DFT results

DFT (r2SCAN) predicts that a substitutional Cd impurity at the Nb site in monoclinic InNbO$_4$ (substitution level 1/4) has a substitution energy E$_{sub}$ of 11.98 eV.
DFT (r2SCAN) predicts that a nanosheet of AgBSe$_2$ has a CBM depth below vacuum of 3.99 eV.
DFT-PBEsol predicts that the SrAuP(100) surface (#119) (4.3 Å slab) has a γ$_{surf}$ of 0.94 J m-2.
DFT (LDA) predicts that the (11-20) surface of Ti (R-3m) (4.3 Å film) has a density of states N(E) averaged over approximately E$_F$ ± 0.2 eV of 1.714 states/eV per atom.
SCAN+rVV10 gives YF$_3$ (#165) (remark: doubtful: it includes the strain energy of another functional's geometry) a ΔE$_f$ of -4.55 eV atom⁻¹. When YF3 (Pnma) is measured, the formation enthalpy is -1718 kJ/mol, or -4.451 eV/atom (298.15 K, calorimetry).
DFT (r2SCAN) predicts that a neutral Ga-on-Al antisite (4-fold site) in Y$_2$Zn$_4$GaAl$_3$ (#115) (supercell size: 30 atoms) has a density of states N(E) averaged over approximately E$_F$ ± 0.4 eV of 0.259 states/eV per atom.
r2SCAN+SOC gives Zn substituting for Al in Cu2Al2S3Se (C2) (1 in 8) a calculated largest energy gap near the Fermi level of 2.070 eV and a calculated gap between the highest occupied and lowest unoccupied levels of 0.000 eV.
DFT-PBEsol gives the (100) surface of Co8Pt3 (C2/m) (7.8 Å film) a γ$_{surf}$ of 2.84 J m-2.
DFT (r2SCAN) gives a substitutional In impurity at the Sn site (site 2 of 4) in Au$_5$GaSn$_4$ (#1) (substitution level 1/12) a density of states N(E) averaged over approximately E$_F$ ± 0.4 eV of 0.371 states/eV per atom.
TPSS predicts that Mg$_6$S$_5$Se (#21) has an effective mass of electrons of 0.26 m0.
hybrid DFT (HSE06) gives the (001) surface of LaYS3 (P21/m) (15.6 Å film) a γ$_{surf}$ of 0.62 J m-2.
vdW-DF2 predicts that the Ru$_2$Rh$_2$Co$_3$(11-20) surface (#160) (3.9 Å slab) has an E$_{vac}$ − E$_F$ of 4.84 eV.
HISS gives a neutral Ta-on-Cu antisite in Ta$_5$Cu$_4$Ge$_4$ (#2) (supercell size: 26 atoms) a density of states N(E) averaged over approximately E$_F$ ± 0.4 eV of 0.261 states/eV per atom.
SevenNet-l3i5 (machine-learned potential) gives Ta4Al5 (I4/mmm) (remark: without LO-TO splitting) an ω$_{max}$(Γ) of 356 1/cm.
hybrid DFT (HSE06) predicts that Be$_3$HgS$_4$ (#215) has an effective mass of electrons of 0.23 m0.
r2SCAN+D3(BJ) gives HfZr$_2$S$_2$Se$_4$ (#8) a mean bond length at the Se site for 3-fold coordination of 2.682 Å.